CsCuInBr6 in P1 was studied in r2SCAN+rVV10, where its net spin moment equals 0.00 Bohr magnetons per atom.

C9H10AgNO2 in P2_1 was studied in r2SCAN + spin-orbit coupling, where its valence-band spin splitting equals 0.00 meV and its CB spin splitting equals 11 meV.

Within r2SCAN, Nb13W3 in Amm2 is found to have a ρλ figure of merit along the worst transport axis of 5.67 ×10⁻¹⁶ Ω m².

Sr2Ni3PdGe4 in P-4m2 was studied in r2SCAN, where its width of the hyperbolic region equals 0.00 eV and its interband ε_2 averaged over 800–2500 nm equals 40.

K2NaPu3O12 in R-3m was studied in r2SCAN+U, where its minimum Pu–O interatomic distance equals 1.79 Å, its minimum K–O interatomic distance equals 2.71 Å and its minimum Na–O interatomic distance equals 2.86 Å.

YScMg3 in P-1 was studied in r2SCAN, where its yttrium 4d occupation number per atom equals 2.7, its E_F-referenced center of mass of the occupied Y 4d partial DOS equals -1.14 eV, its scandium 3d occupation number per atom equals 2.1 and its E_F-referenced center of mass of the occupied Sc 3d partial DOS equals -0.91 eV.

Within r2SCAN, Cu2MgO4 in R3m is found to have a minimum Cu–O interatomic distance of 1.91 Å and a minimum Mg–O interatomic distance of 1.93 Å.

Within r2SCAN, Na3Ca2ZrO6 in C2/m is found to have an average Na Bader charge of 0.86 e, an average Ca Bader charge of 1.53 e, an average Zr Bader charge of 2.58 e and an average O Bader charge of -1.37 e.

CaZn2Al5 in Immm was studied in r2SCAN, where its ω_p equals 4.05 eV, its root-mean-square Fermi velocity equals 6.96 ×10⁵ m/s, its resistivity–mean free path product (ρλ) equals 23.2 ×10⁻¹⁶ Ω m², its smallest principal plasma frequency equals 3.19 eV, its maximum Drude plasma frequency equals 5.01 eV and its resistivity–mean free path product along the best axis equals 16.3 ×10⁻¹⁶ Ω m².

Rb5Te2Br2 in Cmce was studied in r2SCAN+rVV10, where its hull distance equals 50 meV/atom, its cohesive energy (E_coh) equals 2.82 eV atom⁻¹, its volumetric mass density equals 3.76 g/cc and its formation enthalpy with spin-orbit coupling equals -1.467 eV atom⁻¹.

Within r2SCAN+U+rVV10, Ti3TeCl7 in P3m1 is found to have a m_e* of 5.50 m_e.

Within r2SCAN, Na2BaTiO4 in I-42m is found to have a conduction-band density-of-states effective mass of 0.70 m_e, an effective density of states in the conduction band at 300 K of 1.5e+19 cm⁻³, a spacing of the two lowest CBs of 0.73 eV, a hole effective mass m_h* of 4.4 m_e, a density of states effective mass of holes of 4.6 m_e and an effective DOS N_v (T = 300 K) of 2.5e+20 cm⁻³.

Within GW (G₀W₀@r2SCAN), CrO2F2 in P21/c is found to have a calculated VBM–CBM gap of 5.51 eV.

Within r2SCAN, Ni4Al11 in P-1 is found to have an E_f of -0.35 eV atom⁻¹.

Within GW (G₀W₀@r2SCAN), AgCd2GaS4 in I-42m is found to have a calculated direct band gap of 2.21 eV, a Z_VBM of 0.77, a spectral weight of the quasiparticle peak at the CBM of 0.81, a calculated band gap in the presence of spin-orbit coupling of 2.20 eV and a calculated smallest same-k valence-to-conduction gap with SOC of 2.20 eV. In experiments on AgCd2GaS4 (orthorhombic, Pmn21), the optical gap is 2.15 eV (300 K). In experiments on AgCd2GaS4 (Pmn21), the band gap is 2.15 eV (300 K).

HfRh5P in P4/mmm was studied in r2SCAN, where its reflectivity for light of wavelength 450 nm equals 57 %, its reflectivity for light of wavelength 550 nm equals 51 %, its reflectivity for light of wavelength 633 nm equals 49 % and its reflectivity for light of wavelength 650 nm equals 50 %.

Mn4Ni4Pt5 in I4/m was studied in r2SCAN, where its calculated VBM–CBM gap equals 0.00 eV.

C10H6B2N4F4 in C2/m was studied in r2SCAN+rVV10, where its minimum C–H interatomic distance equals 1.06 Å, its shortest C–C distance equals 1.21 Å, its minimum C–N interatomic distance equals 1.33 Å and its minimum B–F interatomic distance equals 1.38 Å.

WFeSi in Pnma was studied in r2SCAN, where its W 5d contribution to N(E_F) in states per eV per W atom equals 0.86, its Fe 3d contribution to N(E_F) in states per eV per Fe atom equals 0.97 and its Si 3p contribution to N(E_F) in states per eV per Si atom equals 0.10.

PbMnI4 in C2/m was studied in HSE06, where its maximum magnitude of the atomic-sphere moment μ(Mn) equals 4.64 Bohr magnetons.

Co3O5F in Pmn21 was studied in r2SCAN+U, where its ω_p equals 1.11 eV, its root-mean-square Fermi velocity equals 1.46 ×10⁵ m/s, its resistivity–mean free path product (ρλ) equals 61.1 ×10⁻¹⁶ Ω m², its smallest principal plasma frequency equals 0.65 eV, its maximum Drude plasma frequency equals 1.53 eV and its resistivity–mean free path product along the best axis equals 32.2 ×10⁻¹⁶ Ω m².

Na2TlSn2Cl7 in Imm2 was studied in r2SCAN+rVV10, where its VB1–VB2 splitting equals 0.26 eV.

Within r2SCAN + spin-orbit coupling, Ba2CuAgAs2 in P-6m2 is found to have a SOC-corrected r2SCAN band gap of 0.13 eV.

Within r2SCAN, Rb2AlBr5 in I4mm is found to have a r2SCAN band gap without spin-orbit coupling of 3.86 eV.